compound; space group; case; expt.; method; remark; result
Co2Ag2Cu3; No. 160; pressure: 3 GPa; -; PET-OMat-S (machine-learned potential); -; mean atomic volume 13.1 A^3/atom
beta-Zr; Im-3m; -; volume = 23.72 Å³/atom (diffraction); PET-OMat-S (machine-learned potential); -; mean atomic volume 22.8 A^3/atom
C22H14; No. 2; pressure: 0.5 GPa; C22H14 (P-1) at ambient pressure: optical gap = 1.78 eV (10 K, reflectance and transmission); HSE06+D3; -; computed smallest direct gap 1.199 eV
Li2Ti3TaO8; P4332; -; -; PBEsol+DMFT; -; computed band gap 0.00 eV
AuIn2; No. 225; applied [001]–[110] shear of +5.4%; -; r2SCAN+SOC; doubtful; energy relative to the unstrained structure 4.925 meV/atom
Pt12AlSi3; No. 123; -; -; hybrid DFT (HSE06); -; formation enthalpy -0.57 eV/atom
Ag2MgCl2Br2; Cmmm; -; -; DFT (LDA); -; mean atomic volume 22.4 A^3/atom
ReTe2; No. 164; -; -; r2SCAN+rVV10; -; "density of states within about 0.2 eV of the Fermi energy 0.588 states/eV per atom; Fermi-surface average of vF 4.723 10⁵ m/s; spin polarization near the Fermi level 13.13 %; largest on-site spin moment 1.577 μ_B; E − E_2H 74.11 meV/atom"
CuNCO; No. 11; +0.75% biaxial strain parallel to (001); -; HSE06+D3; -; computed band gap 4.52 eV
AuSn2Bi; No. 166; -; -; PET-OMat-S (machine-learned potential); -; formation enthalpy 0.03 eV/atom
Ba2PbTe3; No. 164; -2% biaxial strain parallel to (0001); -; hybrid DFT (HSE06); -; mean atomic volume 39.7 A^3/atom
YSbO4; No. 141; -; -; DFT (r2SCAN); -; conduction-band effective mass 0.43 mₑ